DFT results

tetragonal In2AsBi (I-42d) was studied in SevenNet-0 (machine-learned potential) (remark: without LO-TO splitting), where its top optical phonon equals 189 cm⁻¹.
orthorhombic ScHfNi4Si2 (Amm2) was studied in r2SCAN+rVV10, where its computed band gap equals 0.00 eV.
chalcopyrite zinc silicon diphosphide (I-42d) (-1.6% biaxial strain in the (001) plane) was studied in TASK, where its computed band gap equals 2.08 eV. When unstrained ZnSiP2 (I-42d) is measured, the band gap is 2.07 eV (experimental pseudodirect gap quoted from Landolt-Börnstein).
trigonal Li2MgNi3H9 (P-3m1) (+1.5% biaxial strain in the (0001) plane) was studied in TM, where its computed band gap equals 0.00 eV.
Within r²SCAN, tetragonal Cs3GaF6 (I4/mmm) is found to have a volume of 21.0 Å³ per atom. Experimentally, Cs3GaF6 (Fm-3m) has a volume of 21.08 Å³/atom (diffraction).
hexagonal dihafnium selenide (P6_3/mmc) was studied in GGA-PBEsol, where its energy of formation equals -0.86 eV per atom.
Within HSE06, vanadium(IV) oxide(R) (-2.25% uniaxial strain along [110]) is found to have a largest spin moment on one atom of 0.895 μB.
Within GGA-PBEsol, delafossite InAgO2 (R-3m) (remark: doubtful: the gap is so narrow that the bands may be inverted) is found to have a hole mass (harmonic mean over directions) of 1.088 m_e.
Within GGA-PBEsol, HfAu4Zn (F-43m) is found to have an energy of formation of -0.04 eV per atom.
tetragonal PaAsSe (P4/nmm) was studied in WC (remark: doubtful), where its net moment equals 0.11 μB per atom.
Within r2SCAN-L, tetragonal CoPt4 (I4/mmm) (+1.6% biaxial strain in the (001) plane) is found to have a volume of 15.0 Å³ per atom.
tetragonal MgSnS2 (P4/nmm) was studied in SOGGA (remark: without LO-TO splitting), where its top optical phonon equals 400 cm⁻¹.
LiLuPtGe (F-43m) was studied in MACE-MPA-0 (machine-learned potential), where its longitudinal speed of sound in a polycrystal equals 4.141 km/s, its transverse speed of sound in a polycrystal equals 2.120 km/s and its elastic Debye temperature equals 276.4 K.
cubic In7Te (Fm-3m) (-1.6% uniaxial strain along [111]) was studied in HSE12s+SOC, where its computed band gap equals 0.00 eV.
monoclinic C3ClN (P2_1/m) was studied in LDA (remark: doubtful: it includes the strain energy of another functional's geometry), where its energy of formation equals 0.72 eV per atom.
Within rVV10, monoclinic TaMnSe5 (P2_1/m) (spins ferromagnetic) is found to have a volume of 22.5 Å³ per atom.